Measurements on CaF2 (Fm-3m) find a formation enthalpy of -1228 kJ/mol (fluorite, 298.15 K). When fluorite CaF2 is calculated with r2SCAN+D4, the E_form is -4.27 eV atom⁻¹. We ran r2SCAN+rVV10 on OsGe2 in C2/m and found that its E_form is -0.07 eV atom⁻¹. As measured, Cu2O(SO4) (C2/m) has a formation enthalpy of -223.8 kcal/mol (single crystal, 298 K). When dolerophanite (Cu2O(SO4)) is calculated with HSE06+D3, the E_form is -1.06 eV atom⁻¹. When EuIrGe3 in I4mm is calculated with RPBE, the E_form is -0.57 eV atom⁻¹. In experiments on Ni3S2 (R32), the formation enthalpy is -203 kJ/mol (trigonal, 298 K). We ran optB88-vdW on rhombohedral Ni3S2 and found that its E_form is -0.41 eV atom⁻¹. When cubic perovskite TlMnCl3 in Pm-3m is calculated with r2SCAN, the E_form is -1.47 eV atom⁻¹. We ran OFR2 on A15 Cr3Ir and found that its E_form is -0.07 eV atom⁻¹. When CsBa2SnS4Cl in P21/c is calculated with HSE06, the E_form is -1.72 eV atom⁻¹. We ran PBE on Tl4CdI6 in P4/mnc and found that its E_form is -0.64 eV atom⁻¹. Measurements on OsS2 (Pa-3) find a formation enthalpy of -147.7 kJ/mol (cubic, 298 K). We ran PBEsol on pyrite-type OsS2 and found that its E_form is -0.52 eV atom⁻¹. Experiment gives Sr(OH)2 (Pnma) a formation enthalpy of -968.9 kJ/mol, or -2.008 eV/atom (298 K). We ran BEEF-vdW on Sr(OH)2 in Pnma and found that its E_form is -1.85 eV atom⁻¹. When ScPt (Pm-3m) is measured, the formation enthalpy is -209.6 kJ/mol. When CsCl-type ScPt is calculated with rev-vdW-DF2, the E_form is -1.26 eV atom⁻¹. In the lab, Li2WO4 (R-3) shows a formation enthalpy of -1603.7 kJ/mol (hexagonal, 298 K). We ran LAK on phenacite-type Li2WO4 and found that its E_form is -2.51 eV atom⁻¹. In the lab, NdB4 (P4/mbm) shows a formation enthalpy of -266 kJ/mol (give or take 0.016, at 298 K). When NdB4 in P4/mbm is calculated with vdW-DF-cx, the E_form is -0.61 eV atom⁻¹. When Cu2MgSiS4 in Pmn21 is calculated with HSE06, the E_form is -0.86 eV atom⁻¹. When BaY2CuO5 (Pnma) is measured, the formation enthalpy is -2656 kJ/mol (orthorhombic Pnma, 298 K, dissolution calorimetry). We ran BLYP on BaY2CuO5 in Pnma and found that its E_form is -2.81 eV atom⁻¹.